NbRh (Pmma): calculated and measured properties

Volume. Experiment gives 15.25 Å³/atom (diffraction). Calculations give 16.1 Å³/atom with PET-OMat-S (machine-learned potential), 15.58 Å³/atom with r2SCAN+rVV10, 16.18 Å³/atom with CHGNet 0.3.0 (machine-learned potential), 15.76 Å³/atom with PET-MAD-S 1.6 (machine-learned potential), 15.39 Å³/atom with DFT (PBEsol), 15.73 Å³/atom with r2SCAN meta-GGA, 15.95 Å³/atom with DFT (PBE), 16.16 Å³/atom with SevenNet-l3i5 (machine-learned potential) and 15.39 Å³/atom with PET-OMAD-S (machine-learned potential).

Band gap. Experiment gives 0 eV (B19, a metal, no gap). Calculations give 0.00 eV with DFT (PBE), 0.00 eV with PBEsol+DMFT, 0.00 eV with PBEsol+SOC, 0.00 eV with HSE06 hybrid DFT, 0.00 eV with HSE12s+SOC, 0.00 eV with DFT (PBEsol), 0.00 eV with TPSS, 0.00 eV with SCAN, 0.00 eV with r2SCAN meta-GGA, 0.00 eV with mBEEF, 0.00 eV with DFT-LDA, 0.00 eV with rev-vdW-DF2, 0.00 eV with AM05 and 0.00 eV with r2SCAN+rVV10.